rhombohedral CrVO₃ (R3c, No. 161), (0001) plane strained biaxially by +1%; GGA-PBEsol; unit-cell parameter a: 4.866 Å; c lattice constant: 13.79 Å; D_calc: 5.316 g/cm^3; nearest-neighbor distance averaged over all atoms: 1.943 Å; shortest V nearest-neighbour distance: 1.941 Å; longest V bond length in the first coordination shell: 2.010 Å
CdTa2O6 (P42/mnm); GGA-PBEsol; m_e*: 1.33 m_e
triclinic AlInSiGeO₇ (P1, No. 1); GGA-PBE; calculated band-gap energy: 2.80 eV
CaHfCo5Ni5 (Cmm2), -2.4% uniaxial strain along [010]; PET-OMat-S (machine-learned potential); mean atomic volume: 13.1 Å³/atom
orthorhombic ordered NaTa₀.₅Nb₀.₅O₃ (Amm2, No. 38), +1.6% uniaxial strain parallel to [010]; GGA-PBE; elastic strain energy: 1.902 meV atom⁻¹; axial stress under uniaxial loading (tensile positive): 3.054 GPa
rhombohedral YIn₃O₆ (R3, No. 146); GGA-PBE; formation enthalpy: -2.01 eV per atom
Bi2NbTe3 (P-3m1), on the lattice of Bi2SbTe3; GGA-PBEsol; calculated band-gap energy: 0.00 eV
rhombohedral Ca₂MnB₆O₁₂ (R-3, No. 148); r2SCAN meta-GGA; total magnetic moment per atom: 0.24 μB/atom
monoclinic ordered PdGe₀.₅Si₀.₅ (P2₁/m, No. 11); revPBE; density of states N(E) averaged over approximately E_F ± 0.2 eV: 0.250 states/eV per atom
cubic GeSe; GGA-PBEsol; longitudinal sound velocity v_l (polycrystalline): 4.759 km s⁻¹; transverse elastic wave velocity in the polycrystal: 2.875 km s⁻¹; θ_D from elastic constants: 339.9 K
C49 ZrSi₂, (001) plane strained biaxially by +3.6%; PET-OMAD-S (machine-learned potential); mean atomic volume: 17.1 Å³/atom [observed: unstrained ZrSi2 (Cmcm): volume = 16.79 Å³/atom (diffraction)]
hexagonal WSnS₄ (P-6m2, No. 187); r2SCAN+rVV10 (remark: doubtful: it includes the strain energy of another functional's geometry); formation enthalpy: -0.51 eV per atom